First-principles data

AlGa2N4Y in I-4, #82, +0.8% [001] uniaxial strain by r²SCAN -> volume 12.6 Å³ per atom
GeSi3 in C2/m, at 3 GPa by r²SCAN -> volume 20.1 Å³ per atom
CuPt-ordered AsIn2Sb by GGA-PBEsol -> volume 31.7 Å³ per atom
InN3ScY in P-3m1, #164, ordering with P-3m1 symmetry, 33% of pairs unlike by GGA-PBE -> volume 13.1 Å³ per atom
Y2Sc2InN5 in Cm by MACE-MPA-0 (machine-learned potential) -> volume 13.1 Å³ per atom
AgAlCu in R3m, #160 by EAM (force field) -> volume 15.3 Å³ per atom
CdS6Sn5 in Cmm2, #35 by rev-vdW-DF2 -> volume 24.9 Å³ per atom
Cd6SSeTe4 in P3, #143, +1.2% [1-100] uniaxial strain by PET-OMAD-S (machine-learned potential) -> volume 31.6 Å³ per atom
SiSn in F-43m by GGA-PBE -> volume 27.9 Å³ per atom
C2SiTaTi2 in P-6m2, #187 by DFT-LDA -> volume 11.8 Å³ per atom
Ba2O6TiZr in Pmm2, #25, at a pressure of 3 GPa by GGA-PBE -> volume 14.0 Å³ per atom
AlIn3P4 in I2_12_12_1, #24 by PET-OMat-S (machine-learned potential) -> volume 24.8 Å³ per atom
rutile-type zirconia in P4_2/mnm, #136, +3.6% (001) biaxial strain by rigid-ion Morse (force field) -> volume 13.4 Å³ per atom [expt.: unstrained ZrO2 (P21/c): volume = 11.70 Å³/atom (diffraction)]
GeO8SiZr2 in P3, #143 by GGA-PBEsol -> volume 24.0 Å³ per atom
RuNbO4 in Cmmm, -0.8% uniaxial strain along [100] by MACE-MPA-0 (machine-learned potential) -> volume 11.6 Å³ per atom
C2Ge8SiSn in Cm, #8, -0.8% (010) biaxial strain by GFN1-xTB (tight binding) -> volume 20.0 Å³ per atom